Calculated properties

Q: What does PBE0@PBE give for Janus SnSSe (space group P3m1, trigonal)?
A: The calculated electronic band gap is 2.10 eV.
As measured, SnSSe (alloy, P-3m1) has a band gap of 1.59 eV (nanostructure, diffuse reflectance).

Q: What does GW (G0W0@PBEsol) give for monoclinic NiAs2 (space group C2/c, monoclinic)?
A: The calculated electronic band gap is 0.47 eV.
Experimentally, NiAs2 (β, rammelsbergite, marcasite type, Pnnm) has a band gap of 0.05 eV (ceramic, approximate thermal gap from 400-500 K data, sintered sample, resistivity versus temperature).

Task: estimate the GGA-PBE result for tetragonal Pb2MnCuO4 (space group P4/mmm, tetragonal).
Answer: cell volume per atom 15.0 Å³ per atom

Task: estimate the rigid-ion Morse (force field) result for triclinic SnGeSi2O8 (space group P1, triclinic) (+0.75% uniaxial strain along [001]) (remark: doubtful).
Answer: uniaxial stress (tension positive) 0.246 GPa

Task: estimate the GGA-PBEsol result for a two-dimensional crystal of SnS (remark: doubtful).
Answer: valence band maximum below the vacuum level 4.46 eV

Q: What does GGA-PBEsol give for orthorhombic Na2CuP (space group Cmcm, orthorhombic) (-1.2% uniaxial strain along [100])?
A: The calculated smallest direct gap is 0.738 eV.

Task: estimate the AM05 result for γ′-Fe4C (+2.4% uniaxial strain along [110]).
Answer: DOS within ~0.2 eV of EF 1.015 states/eV per atom, spin polarisation near the Fermi level -72.79 % and maximum atom-resolved spin moment 3.035 μ_B

Task: estimate the GGA-PBE result for tetragonal Li3Co4O4F3 (space group I4/mmm, tetragonal) (+1% biaxial strain in the (001) plane).
Answer: cell volume per atom 9.3 Å³ per atom

Task: estimate the HSE06@PBE result for perovskite KMgF3.
Answer: calculated electronic band gap 9.53 eV

Task: estimate the GGA-PBEsol result for orthorhombic CuInSSe (space group Pmm2, orthorhombic).
Answer: frequency of the lowest Γ-point optical mode (negative values denote imaginary frequencies) 53.01 cm-1

Task: estimate the DFT-LDA result for Sb2Cl3Br3 (space group Pm) (remark: doubtful).
Answer: me* 5.71 mₑ

Task: estimate the r²SCAN result for Hf3Zr3N4O6 (space group Cm) (remark: doubtful).
Answer: orientationally averaged effective hole mass (harmonic average) 1.390 mₑ

Task: estimate the DFT-LDA result for monoclinic Ni4SiGe3 (space group Pm, monoclinic) (+1.2% shear strain between [001] and [100]).
Answer: calculated electronic band gap 0.00 eV

Q: What does WC give for Li8SiO6 (space group P63cm) (+4.5% shear strain between [11-20] and [1-100])?
A: The calculated electronic band gap is 4.51 eV.

Q: What does GGA-PBEsol give for alpha-MgSO4 (+1.6% uniaxial strain along [010])?
A: The a-axis length is 5.156 Å, the lattice parameter b is 8.036 Å, the cell length c is 6.463 Å, the ρ_calc is 2.985 g cm⁻³, the average distance from each atom to its closest neighbor is 1.570 Å and the shortest bond length from O to its first coordination sphere is 1.460 Å.
Experimentally, MgSO4 (Cmcm) has a = 5.169, b = 7.868, c = 6.467 Å (4.2 K, neutron powder diffraction, on the paper's own axes). Experimentally, unstrained MgSO4 (orthorhombic, Cmcm) has a density of 2.96 g/cm³.

Q: What does GGA-PBEsol give for hexagonal TaNbC2 (space group P-6, hexagonal)?
A: The DOS within ~0.4 eV of EF is 0.522 states/eV per atom.

Task: estimate the RPBE result for trigonal MgZnO2 (space group P3m1, trigonal) (+1.6% biaxial strain in the (0001) plane).
Answer: frequency of the lowest Γ-point optical mode (negative values denote imaginary frequencies) 140.6 cm-1

Q: What does PBE+D3(BJ) give for trigonal NaGaSSe (space group P3m1, trigonal) (on the lattice of AgGaSSe)?
A: The average distance from each atom to its closest neighbor is 2.521 Å and the average distance from the Na site to the atoms in its nearest-neighbour shell is 2.639 Å.

Q: What does MACE-MPA-0 (machine-learned potential) give for tetragonal RhCoAl2 (space group P4/mmm, tetragonal)?
A: The elastic stiffness constant C44 is 120.8 GPa, the Poisson's ratio (Hill) is 0.267, the polycrystalline longitudinal elastic wave velocity vl is 6.915 km/s, the polycrystalline transverse sound velocity is 3.897 km/s and the elastic Debye temperature θD is 554.7 K.

Q: What does r²SCAN give for rhombohedral CdZn4S5 (space group R3m, rhombohedral)?
A: The cell volume per atom is 20.7 Å³ per atom.

Task: estimate the PBE+U+D3(BJ) result for rhombohedral AgCu3O2 (space group R-3m, rhombohedral).
Answer: bulk modulus B 82 GPa

Q: What does GGA-PBEsol give for 4H-SiC (space group P63mc, hexagonal) (+0.5% biaxial strain in the (10-10) plane)?
A: The frequency of the lowest Γ-point optical mode (negative values denote imaginary frequencies) is 188.0 cm-1 and the relative permittivity εr (electronic contribution, averaged over directions) is 7.232.
As measured, unstrained SiC (4H, P63mc) has an electronic permittivity of 6.78 (along c).

Task: estimate the PET-OMAD-S (machine-learned potential) result for LuGaO3 (space group P63/mmc) (+1% biaxial strain in the (0001) plane, other dimensions held).
Answer: frequency of the lowest Γ-point optical mode (negative values denote imaginary frequencies) 65.53 cm-1

Q: What does MACE-MPA-0+D3(BJ) (machine-learned potential) give for 3R-MoSSe (-3% biaxial strain in the (0001) plane)?
A: The strain energy is 32.60 meV atom⁻¹ and the mean in-plane stress σ∥ (positive = tensile) is -9.794 GPa.

Q: What does GGA-PBE give for tetragonal Ba2TiSnO6 (space group P4/mmm, tetragonal) (-1% biaxial strain in the (001) plane)?
A: The a-axis length is 4.078 Å, the cell length c is 8.255 Å, the ρ_calc is 6.498 g cm⁻³, the average distance from each atom to its closest neighbor is 2.185 Å, the shortest bond length from Ti to its first coordination sphere is 1.982 Å and the first-shell Ti bond distance (max.) is 2.039 Å.

Task: estimate the r²SCAN result for 2H-BaMnO3 (space group P63/mmc).
Answer: cell volume per atom 13.7 Å³ per atom
In experiments on it, the volume is 13.54 Å³/atom (diffraction).

Task: estimate the GGA-PBEsol result for Al2AsSb (space group P-4m2).
Answer: frequency of the lowest Γ-point optical mode (negative values denote imaginary frequencies) 74.18 cm-1

Q: What does GLLB-SC give for a two-dimensional crystal of Ga3TeSeS (+3% biaxial strain in its plane)?
A: The me* is 0.19 mₑ.

Q: What does GW (G0W0@PBE) give for LiC (space group Immm) (+2.4% biaxial strain in the (001) plane)?
A: The calculated smallest direct gap is 5.856 eV.

Q: What does GGA-PBEsol give for Hg6SeS2Te3 (space group P31m)?
A: The frequency of the lowest Γ-point optical mode (negative values denote imaginary frequencies) is 16.50 cm-1.

Task: estimate the r²SCAN result for trigonal ZrSiC2 (space group P3m1, trigonal).
Answer: formation enthalpy -0.18 eV/atom

Q: What does GGA-PBEsol give for hexagonal TaInSe2 (space group P-6m2, hexagonal)?
A: The formation enthalpy is -0.66 eV/atom.